First-principles data

When sodium zinc orthosilicate (#7) (biaxially strained by -2.4% in the (001) plane) is calculated with revPBE, the electron effective mass is 0.43 mₑ. When Ni4InGaAl2 (Pmmm) is calculated with DFT (PBE) (remark: doubtful: it includes the strain energy of another functional's geometry), the formation energy is -0.41 eV atom⁻¹. We ran DFT (PBEsol) on the scandium bismuth indium oxide ScBiIn2O6 (#164) and found that its density is 6.872 g/cm³, its mean NN distance is 2.143 Å, its a is 3.593 Å, its lattice parameter c is 12.53 Å and its avg. NN distance at the Sc site (6 neighbors) is 2.238 Å. When the hafnium zirconium tungsten carbide HfZr2WC4 (#8) is calculated with DFT (PBEsol), the formation energy is -0.74 eV atom⁻¹. We ran GW (G0W0@PBEsol) on zinc blende SiGe and found that its theoretical bandgap energy is 0.97 eV. As measured, Si0.5Ge0.5 (alloy, amorphous) has an optical gap of 1.45 eV (film, hydrogenated a-Si,Ge:H, about 50 at.% Ge, glow discharge, Tauc plot). We ran DFT (r2SCAN) on spinel LiV2O4 (+1.5% biaxial strain in (001), no Poisson relaxation) and found that its theoretical bandgap energy is 0.00 eV. We ran PW91 on Nb2WCN2 (#156) and found that its DOS within ~0.2 eV of E_F is 0.195 states/eV per atom. We ran hybrid DFT (HSE06) on ZnGa6SiN8 (#6) (constrained to the ZnIn6SiN8 lattice) (remark: doubtful: the step to a band edge, which was taken from another method's bands, may not hold here) and found that its theoretical bandgap energy is 1.46 eV. We ran DFT (r2SCAN) on the hafnium titanium oxide Hf2TiO6 (#71) (remark: doubtful) and found that its reciprocal of the direction-averaged inverse hole effective mass is 0.666 mₑ. We ran DFT (r2SCAN) on the scandium yttrium aluminum oxide ScY2AlO6 (#146) and found that its electron effective mass is 2.05 mₑ. When Hf2SnO6 (P-3m1) (at 10 GPa) is calculated with B3LYP, the theoretical minimum vertical band gap is 5.203 eV. We ran DFT (PBE) on gallium monophosphide (at p = 4 GPa) and found that its cell volume per atom is 19.9 Å^3/atom. As measured, GaP (F-43m) at ambient pressure has a volume of 20.24 Å³/atom (diffraction). We ran DFT (LDA) on CdCl2 (R-3m) and found that its minimum optical phonon frequency ω_min at the Γ point (imaginary modes negative) is 136.2 cm^-1. We ran SevenNet-l3i5 (machine-learned potential) on WTiCN (#164) (biaxially strained by -0.75% in the (0001) plane) and found that its cell volume per atom is 10.1 Å^3/atom. When the platinum selenide PtSe (#225) is calculated with DFT (PBEsol), the DOS within ~0.2 eV of E_F is 0.505 states/eV per atom, the average Fermi velocity is 10.84 10⁵ m/s and the relative energy vs. the P42/m polymorph is 240.3 meV per atom. We ran PBE+D3(BJ) on aluminium trichloride (#12) (uniaxially strained by +1% along [010], zero transverse strain) and found that its low-frequency dielectric constant is 5.7. When the hafnium platinum sulfide HfPtS4 (#10) (biaxially strained by -1.2% in the (100) plane) is calculated with PBE+D3(BJ), the a is 5.691 Å, the unit-cell parameter b is 3.546 Å, the lattice parameter c is 5.792 Å, the density is 7.133 g/cm³, the mean NN distance is 2.437 Å and the minimum distance from S to its nearest neighbors is 2.409 Å. We ran DFT (PBE) on the gallium aluminum phosphide GaAlP2 (#160) (biaxially strained by -1.5% in the (0001) plane) and found that its minimum optical phonon frequency ω_min at the Γ point (imaginary modes negative) is 81.57 cm^-1. When a 2D form of AlBSb2 is calculated with PBE+D3, the theoretical minimum vertical band gap is 0.968 eV. We ran DFT (PBE) on the hafnium zirconium carbide Hf2Zr3C5 (#166) (biaxially strained by -0.5% in the (10-10) plane) and found that its DOS within ~0.2 eV of E_F is 0.148 states/eV per atom, its E_strain is 1.095 meV per atom and its average in-plane stress (tensile positive) is -2.604 GPa. We ran PET-MAD-S 1.6 (machine-learned potential) on Pt4S4SeTe3 (R3m) and found that its elastic tensor component C44 is 17.04 GPa, its Poisson's ratio (Hill) is 0.309, its polycrystalline longitudinal sound velocity is 3.095 km/s, its isotropic aggregate V_S is 1.629 km/s and its Debye temperature (elastic) is 187.1 K. When cobaltic fluoride (#167) is calculated with PET-OMat-S (machine-learned potential), the cell volume per atom is 12.5 Å^3/atom. In the lab, it shows a volume of 12.09 Å³/atom (diffraction). When Cd6SeSTe4 (#143) is calculated with DFT (r2SCAN), the cell volume per atom is 32.4 Å^3/atom. We ran DFT (PBEsol) on the lanthanum yttrium scandium oxide La2YScO6 (#156) (remark: doubtful) and found that its theoretical bandgap energy is 3.24 eV. When TaSbO5 (#63) is calculated with DFT (PBEsol), the isotropic aggregate V_S is 3.427 km/s and the Debye temperature (elastic) is 477.2 K. When a 2D form of antimony(III) iodide (biaxially strained in plane by -1.6%) is calculated with DFT (r2SCAN), the conduction band minimum below the vacuum level is 3.81 eV. When a 2D form of BiInSb2Te6 is calculated with PBE+D3 (remark: doubtful), the ionisation energy is 4.92 eV. We ran DFT (PBEsol) on the chromium tungsten nitride CrWN2 (#164) (uniaxial strain ∥ [0001]: +2%) (remark: doubtful) and found that its cell volume per atom is 9.1 Å^3/atom. We ran DFT (PBE) on NaCuI2 (P4/mmm) and found that its density is 4.962 g/cm³, its mean NN distance is 3.053 Å, its a is 4.318 Å, its lattice parameter c is 6.109 Å and its avg. NN distance at the I site (6 neighbors) is 3.054 Å. We ran DFT (PBEsol) on Mo (Fm-3m) and found that its DOS within ~0.2 eV of E_F is 1.200 states/eV per atom and its average Fermi velocity is 5.668 10⁵ m/s. When baddeleyite titanium(IV) oxide (biaxially strained by +0.8% in the (001) plane) is calculated with DFT (PBEsol), the a is 4.822 Å, the unit-cell parameter b is 4.905 Å, the lattice parameter c is 4.981 Å, the density is 4.579 g/cm³, the mean NN distance is 1.924 Å and the minimum distance from O to its nearest neighbors is 1.882 Å. As measured, unstrained TiO2 (akaogiite, P21/c) has a density of 4.72 g/cm³. When the Al-Pt compound Al3Pt (#221) is calculated with DFT (PBEsol), the DOS within ~0.2 eV of E_F is 0.436 states/eV per atom and the average Fermi velocity is 6.773 10⁵ m/s.